First-principles data

Si2GeSn in R3m, No. 160, uniaxial strain ∥ [11-20]: -1.5%, transverse dimensions constant
functional: PBE
density of states within about 0.2 eV of the Fermi level: 0.070 states/eV per atom
energy relative to the unstrained cell: 2.162 meV/atom
uniaxial stress, positive in tension: -1.743 GPa

ZrNi4Zn in F-43m, No. 216
functional: PBEsol
lattice constant a: 6.685 Å
density: 8.701 g/cm³
mean distance to the nearest neighbour: 2.489 Å
experiment: a = 6.792 Å (powder, X-ray diffraction)

Ge3Si3N8 in C2, on the lattice of Zr3Si3N8
functional: r2SCAN
calculated band gap: 1.72 eV

Sc3Al2N5 in C2/m, No. 12
functional: PBEsol
remark: doubtful
mean electron mass: 0.32 electron masses

Au2CuSn3 in P-3m1, No. 164, [1-100] axis strained uniaxially by +2%
functional: PET-OMat-S (machine-learned potential)
volume: 22.5 Å³ per atom

CoPt2Ni in Pmmm, No. 47
functional: PET-OMat-S (machine-learned potential)
volume: 13.4 Å³ per atom

Cd3PAs in Pmm2
functional: PBEsol
calculated band gap: 0.00 eV

TiAg in Pm-3m, No. 221, at the lattice parameters of LuAg
functional: WC
bulk modulus: 26 GPa

Mg4Fe2O7 in Cmce, No. 64
functional: PBE+U
lattice constant a: 11.71 Å
lattice constant b: 5.471 Å
lattice constant c: 8.666 Å

GaBNP in P3m1, No. 156
functional: LDA
density of states within about 0.2 eV of the Fermi level: 0.228 states/eV per atom

Tm3Co3Bi4 in I-43d
functional: PBE
lattice constant a: 9.659 Å

InGaZnO4 in R3m, +1.6% biaxial strain in the (0001) plane
functional: PBE+D3
mean electron mass: 0.18 electron masses
experiment: unstrained InGaZnO4 (amorphous): electron mass = 0.34 m_e